Simulation summary

Q: What does SCAN give for ordered Sn$_{0.25}$Si$_{0.75}$(100) [P2/m] (H-terminated 17.1 Å slab) (remark: doubtful: it includes the strain energy of another functional's geometry)?
A: The excess energy per unit surface area vs. the bulk and free H$_{2}$ molecules is 0.206 J m-2.

Task: estimate the PET-OMat-S (machine-learned potential) result for Rb$_{2}$Sn$_{4}$Cl$_{5}$Br$_{5}$ [Cm].
Answer: formation energy -1.32 eV/atom

Q: What does DFT-r2SCAN give for Sr$_{2}$PdO$_{3}$ [Immm]?
A: The theoretical largest energy gap near the Fermi level is 0.532 eV and the theoretical highest occupied to lowest unoccupied eigenvalue gap is 0.532 eV.

Task: estimate the DFT-PBEsol result for HfMoSi(010) [Pnma] (film 3.5 angstroms in thickness).
Answer: surface formation energy 2.65 J m-2

Task: estimate the DFT-r2SCAN result for CoFe(110) [Pm$\bar{3}$m] (film 5.9 angstroms in thickness).
Answer: E$_{vac}$ − E$_{F}$ 4.94 eV

In the lab, Zn (P63/mmc) shows a band gap of 0 eV (a metal, no gap).
Task: estimate the PBE+D3 result for hcp Zn.
Answer: theoretical band gap E$_{g}$ 0.00 eV

Q: What does DFT-PBE give for CoAgCu$_{3}$(010) [Imm2] (film 5.5 angstroms in thickness)?
A: The E$_{vac}$ − E$_{F}$ is 4.47 eV.

Task: estimate the DFT-r2SCAN result for a neutral Ga-on-As antisite defect (GaAs) (site 3 of 6) in InGa$_{2}$As$_{3}$ [P3m1] (36-site supercell).
Answer: average displacement of first-nearest-neighbor atoms away from the defect site -0.004 Å and displacement d$_{max}$ of the most displaced host atom 0.020 Å